{"compound": "YIrCoSi2", "space_group": "I-4m2", "system": "(100) surface, 7.9 Å slab", "method": "PBE", "vacuum work function [eV]": 4.30}
{"compound": "anti-CdI2-type Ti2O", "system": "W substitutional on Ti (W_Ti), x_W = 25%", "method": "PBE", "cell length c [Å]": 5.028, "avg. dopant–NN distance (3 neighbors) [Å]": 2.367, "relative change in volume per atom [%]": 1.615}
{"compound": "CdCl2-type NiI2", "space_group": "R-3m", "system": "sheet, 1 layer", "method": "PBE+D3(BJ)", "remark": "not the ground state", "calculated band-gap energy [eV]": 0.26, "measured": "NiI2 (R-3m): band gap = 2.03 eV (film, 1 layer, 2 K, scanning tunnelling spectroscopy)"}
{"compound": "CdSe", "space_group": "Fm-3m", "system": "(110) surface, 16.0 Å film", "method": "PBEsol", "average nearest-neighbor distance [Å]": 2.730, "extent of the slab's atomic coordinates along the surface normal [Å]": 14.10, "minimum nearest-neighbour distance [Å]": 2.676}
{"compound": "CuAl2-type CrSb2", "space_group": "I4/mcm", "system": "(101) surface, 8.6 Å film", "method": "PBE", "calculated band-gap energy [eV]": 0.00, "measured": "bulk CrSb2 (Pnnm): band gap = 0.14 eV (200 to 260 K, thermal gap, resistivity versus temperature)"}
{"compound": "3R-NbS2", "system": "Cl substitutional on S (Cl_S) (site 1 of 2), x_Cl = 4.17%", "method": "PBE+D3(BJ)", "remark": "doubtful", "N(E) within ~0.4 eV of EF [states/eV per atom]": 0.631}
{"compound": "MgHg2", "space_group": "I4/mmm", "system": "(100) surface, 9.5 Å slab", "method": "PBEsol", "surface energy [J m⁻²]": 0.66}
{"compound": "Si3N4", "system": "(0001) film, approx. thickness 7 Å, P instead of the outermost N", "method": "HSE06@PBE", "calculated band-gap energy [eV]": 2.81}